crystal, symmetry, case, lab value, method, remark, result
IrCu intermetallic, #12, -, -, optB88-vdW, -, density of electronic states g(E) within roughly 0.2 eV on either side of the Fermi level 1.283 states/eV per atom
disilver sulfide, #225, under an applied pressure of 4 GPa, Ag2S (P21/c) at ambient pressure: volume = 17.97 Å³/atom (diffraction), PET-MAD-S 1.6 (machine-learned potential), -, mean atomic volume 18.8 Å³ per atom
titanium iridium silicide (Ti3IrSi4), #6, (001) plane strained biaxially by -1.6%, -, PET-OMat-S (machine-learned potential), -, mean atomic volume 14.4 Å³ per atom
NbSiC2, #160, -, -, SCAN, -, density of electronic states g(E) within roughly 0.2 eV on either side of the Fermi level 0.431 states/eV per atom; mean Fermi speed 3.492 10⁵ m/s
Heusler Co2FeGe, #225, under an applied pressure of 7.5 GPa, -, LDA, doubtful, density of electronic states g(E) within roughly 0.2 eV on either side of the Fermi level 0.994 states/eV per atom; spin polarization P close to the Fermi level -58.64 %
NbSi3C2Ge2, #8, -, -, GFN1-xTB (tight binding), -, mean atomic volume 15.4 Å³ per atom
ordered Ge0.1Si0.9, #160, -, -, GFN1-xTB (tight binding), -, mean atomic volume 22.2 Å³ per atom
Li2ZrWO6, R3, "-1.5% biaxial strain in the (0001) plane, other dimensions held", -, MACE-MPA-0 (machine-learned potential), -, total energy per atom referenced to zero strain 4.208 meV per atom; mean biaxial stress (tension positive) -4.098 GPa
MgAs2O6, #65, -, -, PBEsol, doubtful: the gap is so narrow that the bands may be inverted, hole effective mass mh* harmonically averaged over directions 1.762 m₀
InGaAl8Sb10, Cm, -, -, PET-MAD-S 1.6 (machine-learned potential), -, mean atomic volume 30.0 Å³ per atom
ordered Ba0.5Sr0.5HfO3, #25, uniaxial strain ε = +1.2% along [001], -, PET-OMAD-S (machine-learned potential), -, "total energy per atom referenced to zero strain 1.348 meV per atom; σ (uniaxial, tension positive) 2.544 GPa"
SbNbN2Cl2, #160, shear strain of +2.25% between the [1-100] and [0001] directions, -, r2SCAN+rVV10, -, total energy per atom referenced to zero strain 0.349 meV per atom; shearing stress 0.301 GPa
titanium molybdenum sulfide (TiMo3S8), #187, -, -, rev-vdW-DF2, -, ΔHf -1.13 eV/atom
CoSrSiO4, #62, -, -, PBE+U, -, magnetic moment per atom 0.00 μ_B/atom
MnCo3Ni intermetallic, #160, under an applied pressure of 4 GPa, -, PBEsol, -, density of electronic states g(E) within roughly 0.2 eV on either side of the Fermi level 1.323 states/eV per atom; spin polarization P close to the Fermi level -22.97 %; largest on-site spin moment 1.539 μB
ordered Ga0.5Al0.5As0.5Sb0.5, #160, -, -, PET-OMat-S (machine-learned potential), -, ΔHf -0.26 eV/atom
hcp technetium, -, "uniaxial [1-100] strain of +2.4%, laterally clamped", -, PBE, doubtful, total energy per atom referenced to zero strain 12.55 meV per atom
zirconium disulphide, -, 2D form, -, PBE, -, lowest optical phonon frequency at Γ (imaginary shown as negative) 144.8 cm-1
ordered In0.5Al0.25Ga0.25N, #156, uniaxial strain ε = +0.8% along [11-20], -, PBE0@PBE, -, theoretical Eg (direct) 2.336 eV
HfGeO4, I41/a, "+2.25% uniaxial strain along [110], other dimensions held", -, SevenNet-0 (machine-learned potential), -, "total energy per atom referenced to zero strain 5.795 meV per atom; σ (uniaxial, tension positive) 7.657 GPa"
beta-GaSe, P63/mmc, +1.2% biaxial strain in the (0001) plane, "unstrained GaSe (hexagonal, P63/mmc): electron mass = 0.5 m_e (in the basal plane)", PBE+D3(BJ), -, effective mass of electrons 0.09 m₀
HfW2VN2, P4mm, at 6 GPa, -, LDA, -, lattice constant a 3.044 angstrom; lattice constant c 7.441 angstrom; density 15.05 g/cc; mean nearest-neighbor separation 2.108 angstrom; shortest center-to-vertex distance in the N coordination polyhedron 1.969 angstrom; longest N bond length in the first coordination shell 2.229 angstrom
cubic hafnium(IV) oxide, -, under an applied pressure of 16 GPa, "HfO2 (monoclinic, P21/c) at ambient pressure: smallest direct gap = 5.61 eV (powder, 300 K, diffuse reflectance)", HSE06, -, theoretical Eg (direct) 5.756 eV
ZnSnSi2O7, C2, -, -, LDA, -, hole effective mass mh* harmonically averaged over directions 1.918 m₀
ordered CdSe0.5Te0.5, #115, -, -, B3LYP, -, theoretical Eg (direct) 1.567 eV
TiMoN2, P-6, -, -, WC, doubtful: it includes the strain energy of another functional's geometry, ΔHf -1.26 eV/atom
shandite (Pb2Ni3S2), -, (0001) plane strained biaxially by +3%, -, SevenNet-l3i5 (machine-learned potential), -, total energy per atom referenced to zero strain 7.184 meV per atom; mean biaxial stress (tension positive) 2.007 GPa
GeS, R3m, -1.5% biaxial strain in the (0001) plane, "unstrained GeS (Pnma): smallest direct gap = 1.7 eV (single crystal, 20 K, photoreflectance)", GW (G0W0 from PBE), doubtful: the gap is so narrow that the bands may be crossed or inverted, theoretical Eg (direct) 0.274 eV
Cd6Se5Te, #146, uniaxial strain ε = +2% along [0001], -, r2SCAN+D3(BJ), -, effective mass of electrons 0.10 m₀
Si5C3Ge2, #8, uniaxial strain ε = +3.6% along [001], -, GFN1-xTB (tight binding), doubtful: this method may have relaxed the cell to another structure than the given one, mean atomic volume 15.6 Å³ per atom
sodium magnesium phosphide (NaMgP), #129, -, -, PET-MAD-S 1.6 (machine-learned potential), -, bulk elastic modulus 42 GPa
CaCdNi4O8, F-43m, -, -, CHGNet 0.3.0 (machine-learned potential), without LO-TO splitting, highest-frequency Γ mode without LO–TO splitting 583 cm-1